{"formula": "CdI2-type SiS2", "sg": "P-3m1, #164", "case": "+1.5% [11-20] uniaxial strain", "xc": "PBEsol on HSE06 bands+SOC", "electron mobility (directional average, 300 K) [cm2/V·s]": 144.2, "electron mobility parallel to the applied stress at 300 K [cm2/V·s]": 299.5, "mean electron mobility transverse to the applied stress at 300 K [cm2/V·s]": 66.56}
{"formula": "Al3GaN4", "sg": "Cm, #8", "xc": "PBEsol on HSE06 bands+SOC", "electron mobility (directional average, 300 K) [cm2/V·s]": 904.1, "electron mobility at 300 K averaged over directions in the strained plane [cm2/V·s]": 871.8, "μe,⊥(300 K) along the strain-plane normal [cm2/V·s]": 968.9, "hole mobility μh at 300 K (averaged over directions) [cm2/V·s]": 62.08, "mean in-plane hole mobility at 300 K (plane of strain) [cm2/V·s]": 65.28, "p-type carrier mobility at 300 K, perpendicular to the plane of applied strain [cm2/V·s]": 55.68, "experiment": "Al0.75Ga0.25N (alloy, P63mc): electron mobility = 24 cm²/(V s) (film, 7.3e+18 carriers per cm³, n-type, Si-doped)"}
{"formula": "antiperovskite Sr3NSb", "sg": "Pm-3m, #221", "case": "-2% biaxial strain parallel to (001)", "xc": "PBEsol on HSE06 bands+SOC", "electron mobility (directional average, 300 K) [cm2/V·s]": 154.2, "electron mobility at 300 K averaged over directions in the strained plane [cm2/V·s]": 103.8, "μe,⊥(300 K) along the strain-plane normal [cm2/V·s]": 254.8, "hole mobility μh at 300 K (averaged over directions) [cm2/V·s]": 154.6, "mean in-plane hole mobility at 300 K (plane of strain) [cm2/V·s]": 176.3, "p-type carrier mobility at 300 K, perpendicular to the plane of applied strain [cm2/V·s]": 111.1}
{"formula": "Al2InNP2", "sg": "I-4m2, #119", "case": "-1.5% [001] uniaxial strain", "xc": "PBEsol on HSE06 bands+SOC", "electron mobility (directional average, 300 K) [cm2/V·s]": 1646, "electron mobility parallel to the applied stress at 300 K [cm2/V·s]": 2192, "mean electron mobility transverse to the applied stress at 300 K [cm2/V·s]": 1373, "hole mobility μh at 300 K (averaged over directions) [cm2/V·s]": 140.5, "300 K mobility of holes in the loading direction [cm2/V·s]": 85.41, "mean transverse hole mobility μh (⊥ loading axis, T = 300 K) [cm2/V·s]": 168.1}
{"formula": "SnRbP", "sg": "R3m, #160", "xc": "PBEsol on HSE06 bands+SOC", "electron mobility (directional average, 300 K) [cm2/V·s]": 756.5, "basal-plane electron mobility at 300 K [cm2/V·s]": 853.2, "mobility of electrons parallel to the c axis at T = 300 K [cm2/V·s]": 563.3, "hole mobility μh at 300 K (averaged over directions) [cm2/V·s]": 66.09, "basal-plane hole mobility at 300 K [cm2/V·s]": 21.26, "hole drift mobility μp (∥ c, T = 300 K) [cm2/V·s]": 155.7}
{"formula": "CdSrO2", "sg": "R-3m, #166", "xc": "PBEsol on HSE06 bands+SOC", "electron mobility (directional average, 300 K) [cm2/V·s]": 176.2, "basal-plane electron mobility at 300 K [cm2/V·s]": 176.7, "mobility of electrons parallel to the c axis at T = 300 K [cm2/V·s]": 175.2}
{"formula": "SiGe", "sg": "Fmmm, #69", "case": "under 1 GPa pressure", "xc": "PBEsol on HSE06 bands+SOC", "remark": "doubtful", "electron mobility (directional average, 300 K) [cm2/V·s]": 5776, "hole mobility μh at 300 K (averaged over directions) [cm2/V·s]": 1680}
{"formula": "Mg2SSe", "sg": "R-3m, #166", "xc": "PBEsol on HSE06 bands+SOC", "electron mobility (directional average, 300 K) [cm2/V·s]": 138.5, "basal-plane electron mobility at 300 K [cm2/V·s]": 139.2, "mobility of electrons parallel to the c axis at T = 300 K [cm2/V·s]": 137.2, "hole mobility μh at 300 K (averaged over directions) [cm2/V·s]": 34.49, "basal-plane hole mobility at 300 K [cm2/V·s]": 48.72, "hole drift mobility μp (∥ c, T = 300 K) [cm2/V·s]": 6.037}
{"formula": "beta-GaS", "xc": "PBEsol on HSE06 bands+SOC", "electron mobility (directional average, 300 K) [cm2/V·s]": 45.21, "basal-plane electron mobility at 300 K [cm2/V·s]": 53.31, "mobility of electrons parallel to the c axis at T = 300 K [cm2/V·s]": 28.99, "electron mobility parallel to the applied stress at 300 K [cm2/V·s]": 28.99, "mean electron mobility transverse to the applied stress at 300 K [cm2/V·s]": 53.31, "hole mobility μh at 300 K (averaged over directions) [cm2/V·s]": 67.76, "experiment": "electron mobility = 25 cm²/(V s) (single crystal, 298 K, Hall mobility, n-type, under illumination, photo-Hall effect), electron mobility = 12 cm²/(V s) (Hall mobility), hole mobility = 80 cm²/(V s) (295 K)"}
{"formula": "Zn2MgO3", "sg": "I4/mmm, #139", "case": "+2.25% biaxial strain parallel to (001)", "xc": "PBEsol on HSE06 bands+SOC", "electron mobility (directional average, 300 K) [cm2/V·s]": 250.2, "electron mobility at 300 K averaged over directions in the strained plane [cm2/V·s]": 250.2, "μe,⊥(300 K) along the strain-plane normal [cm2/V·s]": 250.1}
{"formula": "Ca2SeH2", "sg": "I4/mmm, #139", "xc": "PBEsol on HSE06 bands+SOC", "electron mobility (directional average, 300 K) [cm2/V·s]": 62.72, "basal-plane electron mobility at 300 K [cm2/V·s]": 59.10, "mobility of electrons parallel to the c axis at T = 300 K [cm2/V·s]": 69.96}
{"formula": "BSi2As", "sg": "I-42d", "xc": "PBEsol on HSE06 bands+SOC", "electron mobility (directional average, 300 K) [cm2/V·s]": 750.1, "basal-plane electron mobility at 300 K [cm2/V·s]": 1090, "mobility of electrons parallel to the c axis at T = 300 K [cm2/V·s]": 71.21, "hole mobility μh at 300 K (averaged over directions) [cm2/V·s]": 864.4, "basal-plane hole mobility at 300 K [cm2/V·s]": 841.0, "hole drift mobility μp (∥ c, T = 300 K) [cm2/V·s]": 911.0}
{"formula": "SiSn", "sg": "Imm2", "case": "at 2 GPa", "xc": "PBEsol on HSE06 bands+SOC", "remark": "doubtful", "electron mobility (directional average, 300 K) [cm2/V·s]": 3120}
{"formula": "ZnLiRbO2", "sg": "P3m1, #156", "xc": "PBEsol on HSE06 bands+SOC", "electron mobility (directional average, 300 K) [cm2/V·s]": 99.95, "basal-plane electron mobility at 300 K [cm2/V·s]": 107.9, "mobility of electrons parallel to the c axis at T = 300 K [cm2/V·s]": 83.96}
{"formula": "YAgSe2", "sg": "Pmm2", "xc": "PBEsol on HSE06 bands+SOC", "electron mobility (directional average, 300 K) [cm2/V·s]": 52.45, "hole mobility μh at 300 K (averaged over directions) [cm2/V·s]": 60.41}
{"formula": "Al2PAs", "sg": "P-4m2, #115", "case": "+2.4% [001] uniaxial strain", "xc": "PBEsol on HSE06 bands+SOC", "electron mobility (directional average, 300 K) [cm2/V·s]": 621.6, "electron mobility parallel to the applied stress at 300 K [cm2/V·s]": 821.5, "hole mobility μh at 300 K (averaged over directions) [cm2/V·s]": 227.1, "300 K mobility of holes in the loading direction [cm2/V·s]": 182.4, "mean transverse hole mobility μh (⊥ loading axis, T = 300 K) [cm2/V·s]": 249.5}